Calculated properties

stannite Cu₂ZnSiS₄ (I4̄2m) / r²SCAN (remark: without LO-TO splitting) / highest zone-center phonon frequency: 501 cm⁻¹
RbSm3F10 (Fm-3m) / r²SCAN (remark: without LO-TO splitting) / highest zone-center phonon frequency: 490 cm⁻¹
Rb4As2S5 (Cm) / r²SCAN+rVV10 (remark: has imaginary modes; without LO-TO splitting) / highest zone-center phonon frequency: 399 cm⁻¹
Nb₅Te₄ (I4/m) / r²SCAN (remark: has imaginary modes; without LO-TO splitting) / highest zone-center phonon frequency: 242 cm⁻¹
BaTaO₂N (P4/mmm) / r²SCAN (remark: has imaginary modes; without LO-TO splitting) / highest zone-center phonon frequency: 523 cm⁻¹
BiInMoO₆ (P3̄1c) / r²SCAN (remark: has imaginary modes; without LO-TO splitting) / highest zone-center phonon frequency: 736 cm⁻¹
Zn₅Al₂S₈ (I4̄m2) / r²SCAN (remark: without LO-TO splitting) / highest zone-center phonon frequency: 486 cm⁻¹
Li6Nb2O7 (P-1) / r²SCAN (remark: has imaginary modes; without LO-TO splitting) / highest zone-center phonon frequency: 741 cm⁻¹
Ag2Pd(SO4)2 (P-1) / r²SCAN (remark: without LO-TO splitting) / highest zone-center phonon frequency: 1191 cm⁻¹
Lu(OH)₂Cl (Pnma) / r²SCAN+rVV10 (remark: without LO-TO splitting) / highest zone-center phonon frequency: 3708 cm⁻¹
PbFeP₂O₇ (P2₁/c) / r²SCAN+U (remark: without LO-TO splitting) / highest zone-center phonon frequency: 1149 cm⁻¹
BaAgAuGeSe₄ (C2) / r²SCAN+rVV10 (remark: without LO-TO splitting) / highest zone-center phonon frequency: 282 cm⁻¹
Mo₂FeB₂ (P4/mbm) / r²SCAN (remark: without LO-TO splitting) / highest zone-center phonon frequency: 745 cm⁻¹
RaPa₂S₅ (I4/mcm) / r²SCAN+rVV10 (remark: has imaginary modes; without LO-TO splitting) / highest zone-center phonon frequency: 303 cm⁻¹
T-La₂CuO₄ (I4/mmm) / r²SCAN (remark: has imaginary modes; without LO-TO splitting) / highest zone-center phonon frequency: 691 cm⁻¹ [experiment: La2CuO4 (Cmce): highest zone-centre phonon = 684 cm⁻¹ (10 K, infrared reflectance with Kramers-Kronig analysis)]
NaAuF₄ (I4/mcm) / r²SCAN (remark: without LO-TO splitting) / highest zone-center phonon frequency: 579 cm⁻¹